First-principles data

* columbite-type tin dioxide, substitutional bromine impurity at the oxygen site, 1 in 16: r²SCAN theoretical widest gap near the Fermi level 1.028 eV, theoretical gap between filled and empty levels 0.000 eV [lab value: SnO2 (Pbcn): band gap = 3.74 eV (film, optical transmission)]
* monoclinic Cd₆SSe₂Te₃ in Cm, substitutional magnesium impurity at the cadmium site (site 5 of 6), 1 in 18: HSE theoretical widest gap near the Fermi level 1.275 eV, theoretical gap between filled and empty levels 1.275 eV